DFT results

In6NP2As3 (space group P3m1), -1% biaxial strain in the (0001) plane by GFN1-xTB (tight binding) -> strain-induced change in total energy 1.575 meV atom⁻¹, average of the two in-plane principal stresses (tension taken as positive) -0.936 GPa
tetragonal KAuSi2 (space group No. 123) by optPBE-vdW -> V/N 41.5 A^3/atom
tetragonal Ni8Al3C (space group No. 89) by PBEsol -> density of electronic states g(E) within roughly 0.4 eV on either side of the Fermi level 0.690 states/eV per atom, Voigt–Reuss–Hill shear modulus 34.66 GPa, E_Hill 96.92 GPa, elastic stiffness coefficient c11 240.8 GPa, elastic stiffness coefficient c12 191.2 GPa, elastic stiffness coefficient c13 116.5 GPa
rhombohedral MgLa2TiO6 (space group No. 148) by MACE-MPA-0+D3(BJ) (machine-learned potential) -> V/N 12.1 A^3/atom [experiment: MgLa2TiO6 (P21/c): volume 12.10 Å³/atom (diffraction)]